Calculated properties

We ran DFT-PBEsol on orthorhombic intermetallic TaNb2Au6In3 (Cmmm) and found that its density of states within about 0.4 eV of the Fermi level is 0.443 states/eV per atom, its shear modulus (Hill average) is 35.59 GPa, its Young's modulus (Hill average) is 98.61 GPa, its Poisson's ratio (Hill average) is 0.385, its longitudinal speed of sound in a polycrystal is 3.629 km/s and its transverse speed of sound in a polycrystal is 1.568 km/s.

We ran WC on BaCdGa3 (F222) and found that its density of states within about 0.4 eV of the Fermi level is 0.369 states/eV per atom.

When SrRh2Sn2 (Fmmm) is calculated with DFT-PBEsol, the density of states within about 0.4 eV of the Fermi level is 0.466 states/eV per atom.

When rhombohedral intermetallic PdAl (R-3m) is calculated with MS-B86bl, the density of states within about 0.4 eV of the Fermi level is 0.316 states/eV per atom.

We ran DFT-PBEsol on triclinic intermetallic Sc4LiMg (P-1) (remark: doubtful: the cells may differ in a second way, such as a distortion that only some of them made, so their differences needn't come from the stated change) and found that its density of states within about 0.4 eV of the Fermi level is 1.234 states/eV per atom, its highest zone-centre vibration of the computed cell is 354.7 cm⁻¹ and its energy of mixing from Sc2Mg and Sc2Li in the Cmcm structure is 0.454 meV/atom.

When orthorhombic barium strontium silver germanide (BaSrAg2Ge6) (Amm2) is calculated with hybrid DFT (HSE06), the density of states within about 0.4 eV of the Fermi level is 0.233 states/eV per atom, the highest zone-centre vibration of the computed cell is 213.1 cm⁻¹ and the energy of mixing from SrAgGe3 and BaAgGe3 in the I4mm structure is 1.448 meV/atom.

When monoclinic magnesium molybdenum selenide (MgMoSe4) (C2/c) (biaxial ε_∥ = -1.5%, (010) plane) is calculated with DFT (r2SCAN), the density of states within about 0.4 eV of the Fermi level is 0.381 states/eV per atom.

When Y2Sc4In2PN (I4/mmm) is calculated with MS-B86bl, the density of states within about 0.4 eV of the Fermi level is 0.523 states/eV per atom.

When TaSe2 (P-6m2) (-3% biaxial strain in the (0001) plane) is calculated with rVV10, the density of states within about 0.4 eV of the Fermi level is 0.666 states/eV per atom, the energy relative to the unstrained cell is 25.95 meV/atom and the mean in-plane stress, positive in tension is -6.226 GPa.

When orthorhombic intermetallic CoPt (Pmma) is calculated with PBEsol+SOC (remark: not the ground state), the density of states within about 0.4 eV of the Fermi level is 1.499 states/eV per atom, the largest spin moment on one atom is 1.870 μB and the largest orbital moment on one atom, in size is 0.058 μB. Experiment gives CoPt (P4/mmm) an ordered moment of 1.7 μB (for Co, on a powder).

When monoclinic zirconium aluminum gallium carbide (Zr6Al2GaC3) (C2/m) is calculated with MS0, the density of states within about 0.4 eV of the Fermi level is 0.348 states/eV per atom.

We ran hybrid DFT (HSE06) on orthorhombic NiLaON (Pmmm) and found that its density of states within about 0.4 eV of the Fermi level is 0.117 states/eV per atom, its highest zone-centre vibration of the computed cell is 702.3 cm⁻¹ and its energy of mixing from LaNiO2 and LaNiN2 in the P4/mmm structure is -50.76 meV/atom.

When monoclinic lutetium palladium platinum phosphide (Lu2PdPtP2) (Cm) is calculated with r2SCAN+SOC, the density of states within about 0.4 eV of the Fermi level is 0.339 states/eV per atom.

We ran TM on monoclinic NbBaP2O8 (C2/m) (remark: doubtful: a missing or small moment may come from starting with too little spin, or none) and found that its density of states within about 0.4 eV of the Fermi level is 0.459 states/eV per atom.

We ran DFT-PBEsol on BaZn (R-3m) and found that its density of states within about 0.4 eV of the Fermi level is 0.998 states/eV per atom, its Drude plasma energy (mean over directions) is 2.675 eV, its Drude plasma energy (in the basal plane) is 3.037 eV, its Drude plasma energy (along c) is 1.738 eV, its resistivity times mean free path, ρλ (mean over directions) is 30.99 10⁻¹⁶ Ω m² and its resistivity times mean free path, ρλ (in the basal plane) is 24.30 10⁻¹⁶ Ω m².

When monoclinic lutetium tungsten oxide (LuWO4) (P2/c) (under an applied pressure of 15 GPa) is calculated with AM05, the density of states within about 0.4 eV of the Fermi level is 0.457 states/eV per atom.

When triclinic AgSeO4 (P-1) (in the AgSO4 lattice) is calculated with AM05, the density of states within about 0.4 eV of the Fermi level is 0.347 states/eV per atom.

When NbNi2Si2 (Fmmm) is calculated with HISS, the density of states within about 0.4 eV of the Fermi level is 0.283 states/eV per atom.

We ran WC+SOC on Ti3NbPdPt (I4/mmm) and found that its density of states within about 0.4 eV of the Fermi level is 1.188 states/eV per atom.

We ran vdW-DF-C09 on monoclinic intermetallic CrAu4 (C2/m) and found that its density of states within about 0.4 eV of the Fermi level is 0.443 states/eV per atom and its largest spin moment on one atom is 3.521 μB. In the lab, CrAu4 (Au4X structure, I4/m) shows an ordered moment of 3.2 μB (for Cr, literature magnetic measurement).

When orthorhombic strontium copper chromium arsenide (SrCuCrAs2) (F222) is calculated with hybrid DFT (HSE06), the density of states within about 0.4 eV of the Fermi level is 0.286 states/eV per atom, the spin polarisation near the Fermi level is 78.37 % and the largest spin moment on one atom is 3.464 μB.

We ran DFT-PBEsol on Sc6Pd4AlIn (I4/mmm) and found that its density of states within about 0.4 eV of the Fermi level is 0.714 states/eV per atom.

When tetragonal intermetallic Ni2PdSn (P4/mmm) is calculated with DFT-PBEsol, the density of states within about 0.4 eV of the Fermi level is 0.754 states/eV per atom, the shear modulus (Hill average) is 78.63 GPa, the Young's modulus (Hill average) is 206.6 GPa, the highest zone-centre vibration of the computed cell is 259.7 cm⁻¹, the Poisson's ratio (Hill average) is 0.314 and the longitudinal speed of sound in a polycrystal is 5.258 km/s.

When tetragonal intermetallic PtAu3 (P4/mmm) is calculated with r2SCAN+rVV10+SOC, the density of states within about 0.4 eV of the Fermi level is 0.450 states/eV per atom.

We ran OFR2 on tetragonal intermetallic MgHf2In3 (P4/mmm) and found that its density of states within about 0.4 eV of the Fermi level is 0.496 states/eV per atom.

When tetragonal cesium palladium copper chloride (Cs2PdCuCl6) (I4/mmm) is calculated with DFT-PBEsol, the density of states within about 0.4 eV of the Fermi level is 0.218 states/eV per atom.

We ran DFT (r2SCAN) on Co2HfV (P4/mmm) and found that its density of states within about 0.4 eV of the Fermi level is 0.683 states/eV per atom, its spin polarisation near the Fermi level is 71.59 %, its highest zone-centre vibration of the computed cell is 241.2 cm⁻¹ and its largest spin moment on one atom is 1.313 μB.

When AuAg (C2/m) is calculated with MS1, the density of states within about 0.4 eV of the Fermi level is 0.251 states/eV per atom.

We ran DFT (LDA) on tetragonal intermetallic V2NiPd5 (I4/mmm) and found that its density of states within about 0.4 eV of the Fermi level is 1.086 states/eV per atom, its spin polarisation near the Fermi level is 71.02 % and its largest spin moment on one atom is 1.185 μB.

When orthorhombic barium nickel germanide (BaNi2Ge2) (Fmmm) is calculated with DFT-PBEsol, the density of states within about 0.4 eV of the Fermi level is 0.645 states/eV per atom and the highest zone-centre vibration of the computed cell is 260.6 cm⁻¹.

We ran r2SCAN+SOC on Ti3MoRu2 (P4/mmm) and found that its density of states within about 0.4 eV of the Fermi level is 0.651 states/eV per atom.

When hexagonal niobium carbide (NbC) (P-62m) is calculated with DFT (LDA), the density of states within about 0.4 eV of the Fermi level is 0.642 states/eV per atom.